We ran optB86b-vdW on trigonal magnesium bromide (MgBr2) (P-3m1) and found that its formation energy from the elements is -1.55 eV/atom. In the lab, MgBr2 (P-3m1) shows a formation enthalpy of -524.2 kJ/mol (powder, 298 K, solution calorimetry).
We ran DFT (PBE) on orthorhombic lanthanum lutetium selenide La3LuSe6 (Pnnm) and found that its lattice parameter a is 14.773 Å and its lattice constant b is 17.792 Å. As measured, it has a = 14.62, b = 17.574, c = 4.154 Å (single crystal, 193 K, single-crystal X-ray diffraction, on the paper's own axes).
When monoclinic Ca5(BO3)3F (Cm) is calculated with DFT (PBEsol), the lattice parameter a is 8.091 Å, the lattice constant b is 15.992 Å, the unit-cell edge length c is 3.514 Å and the β is 100.61 deg. When it is measured, a = 8.129, b = 16.051, c = 3.539 Å (diffraction structure determination, on the paper's own axes).
When rhombohedral KBOC (K3B6O10Cl) (R3m) is calculated with B3LYP, the calculated E_g (direct) is 7.11 eV.
We ran BLYP on tetragonal LuAg2 intermetallic (I4/mmm) and found that its V/N is 21.9 Å³/atom.
When half-Heusler ZrCoSb is calculated with MS2, the formation energy from the elements is -0.72 eV/atom.
When δ′-LiAl3 (Pm-3m) is calculated with HSEsol, the bulk elastic modulus is 69 GPa.
We ran r2SCANh on omeiite (OsAs2) (Pnnm) and found that its formation energy from the elements is -0.34 eV/atom.